Calculated properties

Calculations on monoclinic HgBiO2 (space group P21/m) with PBE+D3 (remark: doubtful: it includes the strain energy of another functional's geometry) yield a ΔH_f of -0.81 eV atom⁻¹.

Calculations on hexagonal WGe (space group P-6m2) with r2SCAN yield an atomic volume of 15.9 Å3/atom.

With PBEsol, we obtain for 4H-SiC (started as P63mc (form 1)) a frequency of the lowest Γ-point optical mode (negative values denote imaginary frequencies) of 188.5 1/cm, an average electronic part of the relative permittivity of 7.195, an isotropically averaged refractive index n(λ → ∞) of 2.682 and a birefringence (n_e − n_o) of 0.058. In the lab, SiC (P63mc) shows an electronic permittivity of 6.56 (4H, in the basal plane) and a refractive index of 2.6 (4H). In the lab, SiC (4-layer polytype, P63mc) shows a size of the birefringence of 0.0543 (doped, at 584 nm, interference fringes in a prism).

Calculations on PdCoNi2 (space group F-43m) with LDA (VWN) yield a net magnetic moment μ of 0.83 μB per atom.